- Ti3Pt intermetallic (space group Pm-3n), silicon at the platinum position, 1 out of 8: PBEsol energy of substitution 0.39 eV
- zirconium chromium germanide ZrCr6Ge6 (space group P6/mmm), (10-11) facet, 11.5-Å-thick slab: r2SCAN avg. NN distance rNN 2.473 Å, slab thickness between the outermost nuclei 10.50 Å, shortest interatomic distance 2.280 Å
- zirconium manganese iridium germanide ZrMnIrGe (space group F-43m): PBEsol V/N 14.6 Å3/atom
- Cs3As (space group P63cm), neutral Cs vacancy (next to 4 As and 8 Cs), 24-atom cell: r2SCAN average nearest-neighbor outward relaxation at the defect site -0.099 Å, greatest distance moved by any host atom 0.731 Å
- In2BiSbTe4 (space group P2/m), neutral In-on-Bi antisite, 32-atom cell: HSE06 theoretical gap between the highest occupied and lowest unoccupied levels 0.000 eV
- kotulskite (PdTe) (space group P63/mmc): r2SCAN V/N 21.7 Å3/atom [experimental value: volume 21.17 Å³/atom (diffraction)]
- Ca8RhAg2 intermetallic (space group C2/m), (110) facet, 10.0-Å-thick slab: HSE06 theoretical energy band gap 0.00 eV
- Hf6CN (space group P-31c): HSE06 K0 155 GPa
- sodium strontium oxide Na2SrO2 (space group P-3m1), yttrium at the strontium position, 1 out of 6: PET-OMat-S (machine-learned potential) energy of substitution -0.79 eV
- ZrSnS3Se (space group C2/m), indium at the tin position (next to 4 S and 2 Se), 1 out of 4: mBEEF (remark: doubtful: it includes the strain energy of another functional's geometry) energy of substitution 0.52 eV
- InAs (indium(III) arsenide) (space group P42/mnm), (001) facet, 6.5-Å-thick slab: HSEsol ionization energy 5.26 eV [experimental value: InAs (F-43m): ionisation energy 5.3 eV (photoemission threshold)]
- FeCo5Ga6 intermetallic (space group Immm), (001) facet, 6.0-Å-thick slab: PBEsol (remark: doubtful) spin polarization ratio near the Fermi energy -47.93 %
- LaBrI2 (space group P21/m), (110) facet, 11.6-Å-thick slab: PBEsol electron affinity (EA) 3.97 eV
- CsVP2S7 (space group C2), neutral vacant sulfur site (site 2 of 4), supercell of 33 atoms: GW (G0W0@r2SCAN) theoretical width of the largest electronic gap close to EF 1.760 eV, theoretical gap between the highest occupied and lowest unoccupied levels 1.760 eV
- ordered Rb0.5Cs0.5Au2As0.75P0.25 (space group C222): PBEsol (remark: doubtful) electron band mass 0.27 m_e
- AgBO2 (silver metaborate) (space group C2/c): r2SCAN-L theoretical energy band gap 1.88 eV